According to MS1, In<sub>Si</sub> in Ba<sub>2</sub>Pt<sub>5</sub>Si [#107] (site fraction 1/4) has an electronic DOS in a window of about ±0.4 eV centered on the Fermi energy of 0.394 states/eV per atom.

According to DFT-PBEsol, Ta2TiFe3As3 [Amm2] has a formation energy of -0.5 eV/atom.

At the hybrid DFT (HSE06) level, the (110) face of MgHN [#40] (7.0 Å thick film) shows a separation of the film's two opposite outermost atomic planes of 6.960 Å and a minimum distance between any two atoms of 1.026 Å.

According to SevenNet-l3i5 (machine-learned potential), Sc substituting for Zr in HfZrAl4 [F-43m] (1 in 4) has a substitutional energy of 0.2 eV.

According to DFT (r2SCAN), the (110) face of RhPdZnGa [#99] (12.9 Å thick film) has an average nearest-neighbor distance of 2.549 Å, a separation of the film's two opposite outermost atomic planes of 11.10 Å and a minimum distance between any two atoms of 2.448 Å.

According to HSE06+D3(BJ), a neutral Te-on-Ti antisite in Hf2TiTe6 [R-3] (36-atom cell) has an electronic DOS in a window of about ±0.4 eV centered on the Fermi energy of 0.209 states/eV per atom.

According to hybrid DFT (HSE06), the (010) face of AgGeSiP<sub>3</sub> [#8] (5.6 Å thick film) has a calculated bandgap energy of 0.0 eV.

At the DFT (r2SCAN) level, the (11-20) surface of Cu2AsCl [P3m1] (6.6 Å film) shows a surface formation energy of 0.1 J/m2.

According to HLE16, the (0001) surface of RbMo3Se3 [P63/m] (4.5 Å film) has an electron affinity χ of 4.9 eV.

According to DFT (r2SCAN), neutral Vac<sub>Ta</sub> in TaV<sub>2</sub>Fe<sub>3</sub> [#123] (pure-element reservoirs, 24-atom supercell) (remark: doubtful: the cells may be in different spin or electronic states, so their differences needn't come from the stated change) has an E<sub>f</sub> of 1.6 eV.

At the HISS level, SrMgNiGa [#160] shows an electronic DOS in a window of about ±0.4 eV centered on the Fermi energy of 0.461 states/eV per atom.

According to hybrid DFT (HSE06), neutral V<sub>Ti</sub> (site 1 of 2) in Ti<sub>2</sub>Ir<sub>3</sub>Rh<sub>3</sub> [#187] (pure-element reservoirs, 24-atom supercell) (remark: doubtful: it includes the strain energy of another functional's geometry) has an E<sub>f</sub> of 5.2 eV.

At the DFT (LDA) level, BaAu<sub>2</sub>BiSb [#129] shows an electronic DOS in a window of about ±0.2 eV centered on the Fermi energy of 0.388 states/eV per atom.

According to hybrid DFT (HSE06), In<sub>3</sub>Cu<sub>2</sub>Co<sub>2</sub>Sb<sub>3</sub> [#156] has an electronic DOS in a window of about ±0.4 eV centered on the Fermi energy of 0.327 states/eV per atom.

At the DFT (LDA) level, Cd substituting for In (site 3 of 3) in Ca2In8Ga [Cmmm] (1 in 24) (remark: doubtful: it includes the strain energy of another functional's geometry) shows a substitutional energy of 0.0 eV.

According to SCAN, Ag<sub>Pd</sub> (site 2 of 3) in Mg<sub>2</sub>Pd<sub>3</sub>Sn<sub>2</sub> [#160] (site fraction 1/12) has an electronic DOS in a window of about ±0.4 eV centered on the Fermi energy of 0.364 states/eV per atom.

At the DFT-PBEsol level, the (110) face of AuZn<sub>4</sub>Ga [#123] (4.8 Å thick film) shows a work function Φ of 4.5 eV.

At the DFT-PBEsol level, neutral V<sub>Co</sub> (8-fold site) in Fe<sub>4</sub>Co<sub>3</sub>Ni [#47] (supercell size: 32 atoms) shows an electronic DOS in a window of about ±0.4 eV centered on the Fermi energy of 0.946 states/eV per atom, a spin polarization ratio near the Fermi energy of -66.15 %, a total spin magnetic moment of the cell of 65.2 μ_B and a largest atomic spin magnetic moment of 2.789 μ_B.

At the DFT (r2SCAN) level, Ti2WRu6Al3 [P-3m1] shows an electronic DOS in a window of about ±0.4 eV centered on the Fermi energy of 0.490 states/eV per atom.

When Sr3V2O8 (R-3m) is measured, the band gap is 3.45 eV (powder, 295 K, UV-visible diffuse reflectance). At the hybrid DFT (HSE06) level, palmierite-type strontium orthovanadate shows a calculated widest band gap in the vicinity of the Fermi level of 5.403 eV and a calculated highest occupied to lowest unoccupied eigenvalue gap of 5.403 eV.

At the hybrid DFT (HSE06) level, ZnPb<sub>3</sub>S<sub>4</sub> [#2] shows a calculated bandgap energy of 1.3 eV.

At the hybrid DFT (HSE06) level, the (110) surface of Sr2Mn2SnO8 [C2/m] (10.4 Å film) shows an electron affinity χ of 3.1 eV.

At the PBEsol+DMFT level, a nanosheet of TaNi<sub>2</sub>Te<sub>2</sub> [#62] (number of layers: 1) shows a max. long-lived d moment (PM state) of 0.058 μ_B, a largest instantaneous d-shell magnetic moment of 1.014 μ_B and a quasiparticle mass enhancement 1/Z of 1.175.

According to PBEsol+D3, a nanosheet of InGa<sub>5</sub>Te<sub>3</sub>Se<sub>3</sub> (remark: doubtful) has an ionization energy of 5.3 eV.

At the hybrid DFT (HSE06) level, V4O2HF7 [P1] shows a magnetic moment of 0.6 μB/atom.

At the hybrid DFT (HSE06) level, Ge<sub>In</sub> in Ca<sub>2</sub>IrInN [#123] (site fraction 1/6) shows an electronic DOS in a window of about ±0.4 eV centered on the Fermi energy of 0.402 states/eV per atom.

According to DFT-PBEsol, the (11-20) face of ordered Hf<sub>0.5</sub>Zr<sub>0.5</sub>N [#194] (4.8 Å thick film) has a surface formation energy of 2.8 J/m2.

According to HISS, a (110)-cut slab of Y<sub>4</sub>AgAl<sub>3</sub> (t ≈ 10 Å, outermost Al atoms replaced with Ga) has a work function Φ of 3.3 eV.

According to MACE-MPA-0 (machine-learned potential), neutral O<sub>i</sub> in Mg<sub>3</sub>PtPd<sub>2</sub>Zn<sub>3</sub> [#189] (pure-element reservoirs, 27-atom supercell) has an E<sub>f</sub> of -2.2 eV.

According to DFT (r2SCAN), Cd3Hg2Se2Te3 [Cm] has an average electron effective mass of 0.03 m₀.

According to DFT-PBEsol, Sr2TaNbO7 [Amm2] has a calculated bandgap energy of 2.6 eV.

At the DFT (r2SCAN) level, KBaMo<sub>6</sub>Te<sub>6</sub> [#174] shows a volumetric mass density of 6.718 g cm⁻³, an average nearest-neighbor distance of 2.864 Å, a length of lattice vector a of 9.710 Å, a lattice constant c of 4.595 Å, an avg. distance from Ba to its 12 NNs of 3.775 Å and an avg. distance from K to its 12 NNs of 3.786 Å.